DFT results

When a two-dimensional structure of Ti₂Se₃S₃ is calculated with PBE+SOC (remark: doubtful), the ionization potential (IP) is 5.2 eV.
We ran PET-MAD-S 1.6 (machine-learned potential) on AgCuPdSb [F4̄3m] and found that its ΔHf is 0.0 eV atom⁻¹.
When ScAlN₂ [Cm] (ε_[001] = -3%, uniaxial) is calculated with r2SCAN meta-GGA, the electron effective mass is 0.81 m_0.
When BaCrSTe [Pmm2] is calculated with WC, the net magnetization is 1.0 μB/atom.
When fluorite-type Al₂Cu [Fm3̄m] is calculated with DFT (PBE), the mean atomic volume is 16 Å³/atom. As measured, Al2Cu (I4/mcm) has a volume of 14.96 Å³/atom (diffraction).
We ran EAM (force field) on PtFeNi₆ [Fm3̄m] (+0.75% (001) biaxial strain) and found that its energy relative to the unstrained structure is 0.643 meV atom⁻¹ and its ⟨σ∥⟩ (tension positive) is 1.209 GPa.
When a two-dimensional structure of Pb₂SSe (uniaxial strain εyy = -1%, y in-plane and ⊥ shortest lattice vector) is calculated with r2SCAN meta-GGA (remark: doubtful), the ionization potential (IP) is 4.5 eV.
We ran DFT (PBEsol) on TaNb₃C₂N₂ [I4/mmm] (-1% (001) biaxial strain) and found that its N(E) within ~0.2 eV of EF is 0.395 states/eV per atom, its energy relative to the unstrained structure is 5.706 meV atom⁻¹ and its ⟨σ∥⟩ (tension positive) is -8.721 GPa.
We ran DFT-LDA on Cs₂LiIrC₆N₆ [Fm3̄m] ((001) biaxial strain, ε∥ = +3.6%, ε⊥ = 0) and found that its energy relative to the unstrained structure is 11.99 meV atom⁻¹ and its ⟨σ∥⟩ (tension positive) is 2.516 GPa.
When a sheet of MoO3 (+2% biaxial strain in its plane) is calculated with HSE06@PBE, the theoretical min. direct gap is 4.482 eV.
We ran HSE06@PBE on MgTa2O6 [P42/mnm] (at 16 GPa) and found that its theoretical min. direct gap is 5.094 eV. Experiment gives MgTa2O6 (P42/mnm) at ambient pressure a band gap of 4.28 eV (absorption edge in optical transmission).
We ran DFT (PBE) on a sheet of Bi2SeS2 and found that its mean NN distance is 2.683 Å, its geometric thickness (center to center of the outermost atoms) is 3.232 Å, its unit-cell parameter a is 4.075 Å, its unit-cell parameter b is 12.12 Å and its mean distance d_avg of the 3 nearest atoms from the Bi site is 2.789 Å.
When BaCdVO₄ [I4mm] is calculated with DFT-LDA, the theoretical Eg is 0.0 eV.
When Cs2ClBr [R-3m] is calculated with TPSS, the mean atomic volume is 48 Å³/atom.
When BaPbZr2O6 [Amm2] is calculated with HSE06 hybrid DFT, the theoretical Eg is 5.0 eV.
When beta-tridymite silicon dioxide [P6₃/mmc] (-0.8% (101̄0) biaxial strain) is calculated with DFT (PBE), the mean atomic volume is 17 Å³/atom. Experimentally, unstrained SiO2 (P63/mmc) has a volume of 15.23 Å³/atom (diffraction).